{"formula": "HgCr2S4", "sg": "Fd-3m", "xc": "r²SCAN", "largest on-site spin moment [Bohr magnetons]": 3.067, "measured": "ordered moment = 2.71 μB (for Cr, 4.2 K)"}
{"formula": "MnCo", "sg": "Pm-3m", "xc": "r²SCAN", "average DOS within approximately ±0.2 eV of the Fermi level [states/eV per atom]": 0.770, "average v_F [10⁵ m/s]": 3.510, "spin polarisation of the electronic states near the Fermi level [%]": 81.14, "Hill-averaged shear modulus G_H [GPa]": 113.3, "Hill-averaged Young's modulus [GPa]": 286.3, "second-order elastic constant C11 [GPa]": 316.7}
{"formula": "fluorite CdF2", "sg": "Fm-3m", "case": "+1.6% biaxial strain in the (111) plane", "xc": "r²SCAN", "calculated band-gap energy [eV]": 3.4, "measured": "unstrained CdF2 (Fm-3m): band gap = 7.8 eV (an indirect gap, at an unstated temperature)"}
{"formula": "Ga4Al2N3As3", "sg": "P3m1", "case": "biaxially strained by -1% in the (0001) plane", "xc": "PBEsol", "V/N [Å^3/atom]": 16}
{"formula": "cubic perovskite BaRuO3", "xc": "PBEsol", "V/N [Å^3/atom]": 13, "measured": "BaRuO3 (R-3m): volume = 13.78 Å³/atom (diffraction)"}
{"formula": "Sn3Si2C3", "sg": "Amm2", "xc": "PET-OMAD-S (machine-learned potential)", "remark": "without LO-TO splitting", "highest-frequency Γ mode without LO–TO splitting [cm⁻¹]": 1077}
{"formula": "LiMg2", "sg": "P6_3/mmc", "xc": "PBE", "unit cell dimension a [Å]": 3.151, "lattice constant c [Å]": 15.12, "density [g cm⁻³]": 1.419, "mean distance to the closest neighbouring atom [Å]": 3.064, "shortest Li–neighbor distance in the first coordination shell [Å]": 3.064, "maximum first-shell bond length around lithium [Å]": 3.151}
{"formula": "Mn2HgS3", "sg": "P3m1", "xc": "PBEsol", "calculated band-gap energy [eV]": 0.0}
{"formula": "Fe2MnNi9", "sg": "Cmmm", "xc": "MACE-MPA-0 (machine-learned potential)", "Hill-averaged shear modulus G_H [GPa]": 101.0, "Hill-averaged Young's modulus [GPa]": 260.0, "ν (Hill average)": 0.287, "polycrystalline longitudinal elastic wave velocity v_l [km/s]": 6.291, "aggregate shear-wave velocity V_S [km/s]": 3.437, "θ_D^el [K]": 509.3}
{"formula": "EuRuGe2", "sg": "Pnma", "xc": "PBE+U", "unit cell dimension a [Å]": 7.371, "b-axis length [Å]": 4.326, "lattice constant c [Å]": 10.47}
{"formula": "rock-salt SnTe", "sg": "Fm-3m", "case": "ε_[110] = +2.4%, uniaxial", "xc": "r²SCAN", "calculated band-gap energy [eV]": 0.0, "measured": "unstrained SnTe (Fm-3m): band gap = 0.18 eV"}
{"formula": "HfSi", "sg": "Cmmm", "case": "in the TiSi lattice", "xc": "PBE", "average DOS within approximately ±0.2 eV of the Fermi level [states/eV per atom]": 0.326, "average v_F [10⁵ m/s]": 6.871}
{"formula": "CuIrAl", "sg": "Pmmm", "xc": "PBEsol", "remark": "without LO-TO splitting", "highest-frequency Γ mode without LO–TO splitting [cm⁻¹]": 411}
{"formula": "NaZnSb", "sg": "P4/nmm", "xc": "LDA", "remark": "doubtful", "average DOS within approximately ±0.2 eV of the Fermi level [states/eV per atom]": 0.122}
{"formula": "InSe", "case": "sheet, +1.6% uniaxial strain in its plane, at right angles to a shortest lattice vector", "xc": "HSE06@PBE", "calculated minimum direct band gap [eV]": 1.960}
{"formula": "W6ZnSiSe6", "sg": "P-6", "xc": "PBE", "density [g cm⁻³]": 10.11, "mean distance to the closest neighbouring atom [Å]": 2.677, "unit cell dimension a [Å]": 8.299, "lattice constant c [Å]": 4.600, "average distance from the Zn site to its 12 nearest neighbors [Å]": 3.209}